crystal & space group & case & method & remark & result & experiment \\
\hline
boron-doped diamond (C) with [B] = 10^20.05 cm⁻³ grown at 1700 °C & - & - & VASP (PBEsol with hybrid band edges) & in holes, at the solubility limit & log₁₀ of the upper limit on doping in cm⁻³ 17.76 & - \\
K4BeP2 & R-3m & - & r²SCAN+rVV10 & - & mass per unit volume 1.71 g/cm3; energy above the convex hull of competing phases -66 meV atom⁻¹; cohesive energy 2.61 eV/atom & - \\
Zr$_2$AlN & P6$_3$/mmc & (10$\bar{1}$0) slab & r²SCAN+rVV10 & - & workfunction 4.1 eV & - \\
BaHg2CdS4 & I222 & (010) surface & r²SCAN+rVV10 & - & IE (semilocal DFT) 6.76 eV; electron affinity E$_{ea}$ calculated with a semilocal XC functional 5.06 eV & - \\
SrAlH4Cl & P-1 & - & PBEsol ΔSCF estimate, scaled to measurement & - & estimated E$_{abs}$ (Ce³⁺, lowest 4f→5d) 3.15 eV & - \\
1.15 µm GeSi film with a doping density of 1 × 10^15 cm^-3 & - & - & PBEsol & - & energy relative to the phase-separated binaries 14.4 meV atom⁻¹ & - \\
ZnBeSe2 & I-42d & - & r²SCAN+rVV10 & - & ΔH$_f$ -0.9 eV/atom & - \\
K$_6$CuBiO$_2$ & C2/m & (100) slab & HSE06, with the vacuum from r²SCAN+rVV10 & - & HSE06-calculated ionization energy (IE) 1.96 eV; electron affinity χ calculated with HSE06 0.77 eV & - \\
Ta$_2$N$_3$F & C2/m & start: r²SCAN & G0W0@r²SCAN & - & minimum direct G0W0 band gap (r2SCAN starting point) 3.21 eV; G₀W₀/r²SCAN gap difference E$_g$(direct) − E$_g$(fundamental) 0.18 eV & - \\
Ca2SmRu2 & C2/m & - & r2SCAN & - & average volume per atom 26 A^3/atom & - \\
CuGaSe$_2$ with a CuGaS$_2$ content of 40% and beryllium doping of 10^17.5 cm⁻³, for a growth temperature of 950 °C, an anion share of 1 and a copper share of 0.8 & - & - & our DFT code (r²SCAN) & - & log10 of the solubility limit in cm⁻³ 21.01 & - \\
−0.5%-strained surface terminated by HS–Si–NH–Si(O)–PH$_2$ dimers & - & - & Quantum ESPRESSO (PBE, equivalent core) & - & left-atom Si 2p core level shift 1.19 eV; ΔE$_B$(Si 2p) of the right atom 1.45 eV & - \\
InCo2Tb & Pmma & - & r2SCAN & 4f moments left out; the magnetic order is undecided & maximum local magnetic moment 1.91 μ_B; J$_s$ 0.00 T; Fermi-level spin polarization magnitude 0.0 %; magnetic energy difference ΔE = E$_{other}$ − E$_{FM}$ (lowest-energy other order) -2 meV per magnetic atom & - \\
Ge$_2$OS & P2$_1$ & - & HSE06 & - & theoretical minimum vertical gap between the valence and conduction bands 2.45 eV & - \\
Cu2WS4 & P-42m & (001) surface & r²SCAN+rVV10 & - & electron affinity E$_{ea}$ calculated with a semilocal XC functional 4.41 eV; IE (semilocal DFT) 5.81 eV & - \\
La2Ru & Fm-3m & - & PBE & - & net magnetization 0.0 μB/atom & - \\
BaAgAs & P4/nmm & (001) slab & r2SCAN & - & workfunction 1.5 eV & - \\
AlN containing 10^16.5 Mg atoms/cm³, grown at 1400 °C and anion richness 1 (0 = anion-poor, 1 = anion-rich) & - & - & VASP (PBEsol with hybrid band edges) & - & acceptor depth 1.22 eV & - \\
Sc3OsPt2Sn3 & P-62m & - & r2SCAN & the magnetic order is undecided & net magnetization 0.1 μB/atom & - \\
Ca$_3$PN & Pnma & - & r²SCAN+rVV10 & - & average volume per atom 21 A^3/atom & Ca3PN (Pm-3m): volume 21.16 Å³/atom (diffraction) \\
ThSiN & R$\bar{3}$m & - & r²SCAN+D4 & - & net magnetization 0.0 μB/atom & - \\
LiCe$_3$N$_3$Te$_2$ & R3m & (0001) slab & r²SCAN+rVV10 & - & surface energy σ 0.4 J m-2 & - \\
La$_2$PCl$_2$ & R$\bar{3}$m & - & vdW-DF3-opt2 & - & exfoliation energy per unit area 13.1 meV/Å² & - \\
L12 YPt$_3$ & - & hydrogen interstitial & r2SCAN & - & binding energy of a single interstitial H atom 0.07 eV; V(host + one H atom) − V(host) 4.3 Å³; net spin moment change of the simulation cell after inserting one hydrogen atom 0.00 μ_B & - \\